Computed values

| Crystal | Space group | System | Theory | Theoretical band gap Eg [eV] | experiment |
|---|---|---|---|---|---|
| NbPBr | P6̄m2 | -0.75% (0001) biaxial strain | PBE+D3(BJ) | 0.00 | - |
| copper | - | - | GGA-PBE | 0.00 | band gap 0 eV (a metal, no gap) |